DFT results

Within GGA-PBEsol, HfGeO$_4$ (I-4m2) is found to have an isotropic shear modulus μ (Hill approximation) of 59.74 GPa, a VRH Young's modulus of 161.8 GPa, an elastic stiffness coefficient c$_{11}$ of 322.3 GPa, an elastic stiffness coefficient c$_{12}$ of 101.6 GPa and an elastic stiffness coefficient c$_{13}$ of 139.4 GPa.

Zn2Hg3SSe4 (R3m) was studied in MACE-MPA-0 (machine-learned potential), where its isotropic shear modulus μ (Hill approximation) equals 14.60 GPa, its VRH Young's modulus equals 39.48 GPa, its elastic stiffness coefficient c$_{11}$ equals 65.03 GPa, its elastic stiffness coefficient c$_{12}$ equals 32.20 GPa, its elastic stiffness coefficient c$_{13}$ equals 30.33 GPa and its elastic stiffness coefficient c$_{33}$ equals 87.27 GPa.

NbMnGa (I4mm) was studied in MACE-MPA-0 (machine-learned potential), where its isotropic shear modulus μ (Hill approximation) equals 45.61 GPa, its VRH Young's modulus equals 122.9 GPa, its elastic stiffness coefficient c$_{11}$ equals 182.2 GPa, its elastic stiffness coefficient c$_{12}$ equals 124.4 GPa, its elastic stiffness coefficient c$_{13}$ equals 118.0 GPa and its elastic stiffness coefficient c$_{33}$ equals 140.9 GPa.

Ag (Fm-3m) was studied in PET-OMat-S (machine-learned potential), where its isotropic shear modulus μ (Hill approximation) equals 21.85 GPa, its VRH Young's modulus equals 60.51 GPa, its elastic stiffness coefficient c$_{11}$ equals 102.4 GPa, its elastic stiffness coefficient c$_{12}$ equals 79.86 GPa, its elastic stiffness coefficient c$_{44}$ equals 33.95 GPa and its Poisson's ratio (Hill) equals 0.385. Experimentally, it has a shear modulus of 29 GPa (polycrystal, cast block, average over directions, torsion), a Young's modulus of 76 GPa (fcc, 293 K), a C11 of 124 GPa (A1, single crystal, 298 K, adiabatic), a C12 of 93.4 GPa (A1, single crystal, 298 K, adiabatic), a C44 of 46.1 GPa and a Poisson's ratio of 0.37 (polycrystal, 295 K).

Within PET-OMat-S (machine-learned potential), Zr$_6$VCrMn$_8$ (I4/mmm) is found to have an isotropic shear modulus μ (Hill approximation) of 49.02 GPa, a VRH Young's modulus of 126.5 GPa, an elastic stiffness coefficient c$_{11}$ of 163.1 GPa, an elastic stiffness coefficient c$_{12}$ of 93.67 GPa, an elastic stiffness coefficient c$_{13}$ of 47.31 GPa and an elastic stiffness coefficient c$_{33}$ of 201.6 GPa.

PbIn$_2$O$_4$ (Fd-3m) (at the lattice parameters of CaIn$_2$O$_4$) was studied in r2SCAN meta-GGA, where its isotropic shear modulus μ (Hill approximation) equals 20.21 GPa, its VRH Young's modulus equals 58.35 GPa, its elastic stiffness coefficient c$_{11}$ equals 196.2 GPa, its elastic stiffness coefficient c$_{12}$ equals 161.8 GPa and its elastic stiffness coefficient c$_{44}$ equals 22.50 GPa.

Within DFT-LDA, TiFe2Ge (Fm-3m) (on the lattice of HfFe2Ge) (remark: doubtful: differences from other cells or methods may come from unequal k-meshes, smearings or other settings) is found to have an isotropic shear modulus μ (Hill approximation) of 98.88 GPa, a VRH Young's modulus of 245.1 GPa, an elastic stiffness coefficient c$_{11}$ of 297.8 GPa, an elastic stiffness coefficient c$_{12}$ of 86.03 GPa and an elastic stiffness coefficient c$_{44}$ of 94.46 GPa.

Within MACE-MPA-0 (machine-learned potential), CaLa$_2$SiO$_6$ (R-3) is found to have an isotropic shear modulus μ (Hill approximation) of 50.05 GPa, a VRH Young's modulus of 134.2 GPa, an elastic stiffness coefficient c$_{11}$ of 224.1 GPa, an elastic stiffness coefficient c$_{12}$ of 89.82 GPa, an elastic stiffness coefficient c$_{13}$ of 94.78 GPa and an elastic stiffness coefficient c$_{33}$ of 261.3 GPa.

Within PET-OMAD-S (machine-learned potential), Hf2AlN (R3m) is found to have an isotropic shear modulus μ (Hill approximation) of 86.54 GPa, a VRH Young's modulus of 217.2 GPa, an elastic stiffness coefficient c$_{11}$ of 258.4 GPa, an elastic stiffness coefficient c$_{12}$ of 83.36 GPa, an elastic stiffness coefficient c$_{13}$ of 97.69 GPa and an elastic stiffness coefficient c$_{33}$ of 254.7 GPa.

Within PET-OMat-S (machine-learned potential), Fe4Cd3Ge (P4/mmm) is found to have an isotropic shear modulus μ (Hill approximation) of 34.97 GPa, a VRH Young's modulus of 90.83 GPa, an elastic stiffness coefficient c$_{11}$ of 120.5 GPa, an elastic stiffness coefficient c$_{12}$ of 36.19 GPa, an elastic stiffness coefficient c$_{13}$ of 67.08 GPa and an elastic stiffness coefficient c$_{33}$ of 96.19 GPa.

Ni3CuAl4 (P2/m) was studied in MACE-MPA-0 (machine-learned potential), where its isotropic shear modulus μ (Hill approximation) equals 62.21 GPa, its VRH Young's modulus equals 163.6 GPa, its Poisson's ratio (Hill) equals 0.315, its longitudinal wave speed c$_L$ in a polycrystal equals 6.303 km/s, its transverse wave speed c$_T$ in a polycrystalline solid equals 3.278 km/s and its Debye temperature from elastic wave velocities equals 471.1 K.

Ga3PAs2 (I-4m2) was studied in GFN1-xTB (tight binding), where its isotropic shear modulus μ (Hill approximation) equals 31.87 GPa, its VRH Young's modulus equals 81.32 GPa, its elastic stiffness coefficient c$_{11}$ equals 108.5 GPa, its elastic stiffness coefficient c$_{12}$ equals 27.83 GPa, its elastic stiffness coefficient c$_{13}$ equals 45.29 GPa and its elastic stiffness coefficient c$_{33}$ equals 90.10 GPa.

Sr$_3$Cd$_2$P$_4$ (C2/m) was studied in GGA-PBEsol, where its isotropic shear modulus μ (Hill approximation) equals 33.32 GPa, its VRH Young's modulus equals 83.15 GPa, its Poisson's ratio (Hill) equals 0.248, its longitudinal wave speed c$_L$ in a polycrystal equals 4.596 km/s, its transverse wave speed c$_T$ in a polycrystalline solid equals 2.662 km/s and its Debye temperature from elastic wave velocities equals 304.9 K.

Ni4Pd3In3 (P2/m) was studied in MACE-MPA-0 (machine-learned potential), where its isotropic shear modulus μ (Hill approximation) equals 35.07 GPa, its VRH Young's modulus equals 94.82 GPa, its Poisson's ratio (Hill) equals 0.352, its longitudinal wave speed c$_L$ in a polycrystal equals 4.116 km/s, its transverse wave speed c$_T$ in a polycrystalline solid equals 1.967 km/s and its Debye temperature from elastic wave velocities equals 258.9 K.

Nb$_3$TeCl$_7$ (P3m1) was studied in SevenNet-l3i5+D3(BJ) (machine-learned potential), where its isotropic shear modulus μ (Hill approximation) equals 10.43 GPa, its VRH Young's modulus equals 26.90 GPa, its elastic stiffness coefficient c$_{11}$ equals 76.88 GPa, its elastic stiffness coefficient c$_{12}$ equals 23.95 GPa, its elastic stiffness coefficient c$_{13}$ equals 4.85 GPa and its elastic stiffness coefficient c$_{33}$ equals 19.21 GPa.

ZrTl$_6$ (Fm-3m) was studied in PET-MAD-S 1.6 (machine-learned potential), where its isotropic shear modulus μ (Hill approximation) equals 22.02 GPa, its VRH Young's modulus equals 57.11 GPa, its elastic stiffness coefficient c$_{11}$ equals 68.11 GPa, its elastic stiffness coefficient c$_{12}$ equals 36.16 GPa, its elastic stiffness coefficient c$_{44}$ equals 27.31 GPa and its Poisson's ratio (Hill) equals 0.297.

SrCaCd$_2$O$_4$ (I4/mmm) was studied in PET-OMat-S (machine-learned potential), where its isotropic shear modulus μ (Hill approximation) equals 30.22 GPa, its VRH Young's modulus equals 81.24 GPa, its elastic stiffness coefficient c$_{11}$ equals 266.2 GPa, its elastic stiffness coefficient c$_{12}$ equals 89.68 GPa, its elastic stiffness coefficient c$_{13}$ equals 3.50 GPa and its elastic stiffness coefficient c$_{33}$ equals 134.1 GPa.

Within PET-OMat-S (machine-learned potential), IrAl$_8$ (I4/mmm) (remark: doubtful: the cell is unstable against strain in DFT) is found to have an isotropic shear modulus μ (Hill approximation) of 21.90 GPa, a VRH Young's modulus of 61.64 GPa, an elastic stiffness coefficient c$_{11}$ of 129.5 GPa, an elastic stiffness coefficient c$_{12}$ of 115.3 GPa, an elastic stiffness coefficient c$_{13}$ of 84.98 GPa and an elastic stiffness coefficient c$_{33}$ of 165.4 GPa.

Ag$_2$NiAl$_3$ (P3m1) was studied in MACE-MPA-0 (machine-learned potential), where its isotropic shear modulus μ (Hill approximation) equals 29.41 GPa, its VRH Young's modulus equals 79.54 GPa, its elastic stiffness coefficient c$_{11}$ equals 127.3 GPa, its elastic stiffness coefficient c$_{12}$ equals 71.30 GPa, its elastic stiffness coefficient c$_{13}$ equals 63.85 GPa and its elastic stiffness coefficient c$_{33}$ equals 156.5 GPa.

MnCo$_2$Ir$_2$ZnGa$_2$ (P4mm) was studied in MACE-MPA-0 (machine-learned potential), where its isotropic shear modulus μ (Hill approximation) equals 88.70 GPa, its VRH Young's modulus equals 231.0 GPa, its elastic stiffness coefficient c$_{11}$ equals 339.2 GPa, its elastic stiffness coefficient c$_{12}$ equals 92.34 GPa, its elastic stiffness coefficient c$_{13}$ equals 156.7 GPa and its elastic stiffness coefficient c$_{33}$ equals 260.9 GPa.

NiCu$_5$ (Cmmm) (under an applied pressure of 5 GPa) was studied in SevenNet-l3i5 (machine-learned potential), where its isotropic shear modulus μ (Hill approximation) equals 52.22 GPa, its VRH Young's modulus equals 143.3 GPa, its Poisson's ratio (Hill) equals 0.373, its longitudinal wave speed c$_L$ in a polycrystal equals 5.274 km/s, its transverse wave speed c$_T$ in a polycrystalline solid equals 2.376 km/s and its Debye temperature from elastic wave velocities equals 355.9 K.

Hg6S2SeTe3 (P3m1) was studied in SevenNet-l3i5 (machine-learned potential), where its isotropic shear modulus μ (Hill approximation) equals 9.19 GPa, its VRH Young's modulus equals 25.41 GPa, its elastic stiffness coefficient c$_{11}$ equals 49.46 GPa, its elastic stiffness coefficient c$_{12}$ equals 33.54 GPa, its elastic stiffness coefficient c$_{13}$ equals 24.93 GPa and its elastic stiffness coefficient c$_{33}$ equals 58.62 GPa.

In6N5As (P31m) was studied in GGA-PBEsol, where its isotropic shear modulus μ (Hill approximation) equals 45.18 GPa, its VRH Young's modulus equals 119.8 GPa, its elastic stiffness coefficient c$_{11}$ equals 178.5 GPa, its elastic stiffness coefficient c$_{12}$ equals 88.07 GPa, its elastic stiffness coefficient c$_{13}$ equals 75.18 GPa and its elastic stiffness coefficient c$_{33}$ equals 199.6 GPa.

Fe$_5$AlSi$_4$ (P4/mmm) was studied in PET-OMat-S (machine-learned potential), where its isotropic shear modulus μ (Hill approximation) equals 126.3 GPa, its VRH Young's modulus equals 318.7 GPa, its elastic stiffness coefficient c$_{11}$ equals 413.8 GPa, its elastic stiffness coefficient c$_{12}$ equals 132.9 GPa, its elastic stiffness coefficient c$_{13}$ equals 127.7 GPa and its elastic stiffness coefficient c$_{33}$ equals 404.2 GPa.

Ag$_2$LiSbTe$_4$ (I-42m) was studied in r2SCAN meta-GGA, where its isotropic shear modulus μ (Hill approximation) equals 10.50 GPa, its VRH Young's modulus equals 28.29 GPa, its elastic stiffness coefficient c$_{11}$ equals 37.98 GPa, its elastic stiffness coefficient c$_{12}$ equals 24.89 GPa and its elastic stiffness coefficient c$_{13}$ equals 28.04 GPa.

AmCl3 (P63/m) was studied in GGA-PBEsol, where its isotropic shear modulus μ (Hill approximation) equals 20.89 GPa, its VRH Young's modulus equals 53.07 GPa, its elastic stiffness coefficient c$_{11}$ equals 55.37 GPa, its elastic stiffness coefficient c$_{12}$ equals 19.93 GPa, its elastic stiffness coefficient c$_{13}$ equals 33.29 GPa and its elastic stiffness coefficient c$_{33}$ equals 73.89 GPa.

Within SevenNet-0 (machine-learned potential), MnAu$_3$Mg (P2$_1$/m) is found to have an isotropic shear modulus μ (Hill approximation) of 17.50 GPa, a VRH Young's modulus of 49.66 GPa, a Poisson's ratio (Hill) of 0.419, a longitudinal wave speed c$_L$ in a polycrystal of 3.139 km/s, a transverse wave speed c$_T$ in a polycrystalline solid of 1.174 km/s and a Debye temperature from elastic wave velocities of 152.7 K.

Within SevenNet-l3i5 (machine-learned potential), NbNi$_8$ (I4/mmm) is found to have an isotropic shear modulus μ (Hill approximation) of 64.89 GPa, a VRH Young's modulus of 175.0 GPa, an elastic stiffness coefficient c$_{11}$ of 298.4 GPa, an elastic stiffness coefficient c$_{12}$ of 115.2 GPa, an elastic stiffness coefficient c$_{13}$ of 163.6 GPa and an elastic stiffness coefficient c$_{33}$ of 251.0 GPa.

Fe$_3$CoPdCu (P3m1) was studied in EAM (force field), where its isotropic shear modulus μ (Hill approximation) equals 56.17 GPa, its VRH Young's modulus equals 151.5 GPa, its elastic stiffness coefficient c$_{11}$ equals 275.8 GPa, its elastic stiffness coefficient c$_{12}$ equals 125.5 GPa, its elastic stiffness coefficient c$_{13}$ equals 101.6 GPa and its elastic stiffness coefficient c$_{33}$ equals 289.4 GPa.

Within WC, BaPt (P6$_3$/mmc) is found to have an isotropic shear modulus μ (Hill approximation) of 22.36 GPa, a VRH Young's modulus of 60.37 GPa, an elastic stiffness coefficient c$_{11}$ of 91.33 GPa, an elastic stiffness coefficient c$_{12}$ of 49.19 GPa, an elastic stiffness coefficient c$_{13}$ of 48.47 GPa and an elastic stiffness coefficient c$_{33}$ of 138.2 GPa.

Within SevenNet-l3i5 (machine-learned potential), IrCo$_3$Ru (R3m) is found to have an isotropic shear modulus μ (Hill approximation) of 92.53 GPa, a VRH Young's modulus of 245.7 GPa, an elastic stiffness coefficient c$_{11}$ of 454.2 GPa, an elastic stiffness coefficient c$_{12}$ of 236.2 GPa, an elastic stiffness coefficient c$_{13}$ of 95.08 GPa and an elastic stiffness coefficient c$_{33}$ of 407.9 GPa.

Within MACE-MPA-0 (machine-learned potential), WTi$_4$ (C2/m) is found to have an isotropic shear modulus μ (Hill approximation) of 50.49 GPa, a VRH Young's modulus of 135.7 GPa, a Poisson's ratio (Hill) of 0.344, a longitudinal wave speed c$_L$ in a polycrystal of 5.324 km/s, a transverse wave speed c$_T$ in a polycrystalline solid of 2.598 km/s and a Debye temperature from elastic wave velocities of 340.2 K.